{"compound": "FeNiB2", "space_group": "I-4m2", "system": "-3.6% biaxial strain in the (001) plane", "method": "PET-OMat-S (machine-learned potential)", "average volume per atom [Å^3/atom]": 8}
{"compound": "HfSi5N8", "space_group": "R-3m", "method": "PBE", "average volume per atom [Å^3/atom]": 9}
{"compound": "HgPbSTe", "space_group": "R3m", "system": "under 2 GPa", "method": "PBE+D3(BJ)", "average volume per atom [Å^3/atom]": 33}
{"compound": "Ti4Hf2CN", "space_group": "P-3m1", "method": "r2SCAN", "average volume per atom [Å^3/atom]": 15}
{"compound": "Mg2STe", "space_group": "P3m1", "method": "PBEsol", "average volume per atom [Å^3/atom]": 27}
{"compound": "TaWNi6", "space_group": "P-6m2", "system": "(0001) plane strained biaxially by -0.8%", "method": "EAM (force field)", "average volume per atom [Å^3/atom]": 12}
{"compound": "La2TiRuO6", "space_group": "P4/mmm", "method": "PBEsol", "average volume per atom [Å^3/atom]": 12}
{"compound": "AlBNP", "space_group": "Cm", "system": "uniaxially strained by -0.5% along [001]", "method": "r2SCAN", "average volume per atom [Å^3/atom]": 12}
{"compound": "MnO2", "space_group": "P42nm", "method": "r2SCAN", "average volume per atom [Å^3/atom]": 9, "experiment": "MnO2 (P42/mnm): volume = 9.30 Å³/atom (diffraction)"}
{"compound": "LaCd4", "space_group": "I4/mmm", "method": "r2SCAN", "average volume per atom [Å^3/atom]": 26}
{"compound": "Ge3Si3N8", "space_group": "Imm2", "method": "PBE", "average volume per atom [Å^3/atom]": 9}
{"compound": "Na2Bi2S3Te", "space_group": "Cm", "system": "+0.8% uniaxial strain along [100]", "method": "PBE", "average volume per atom [Å^3/atom]": 27}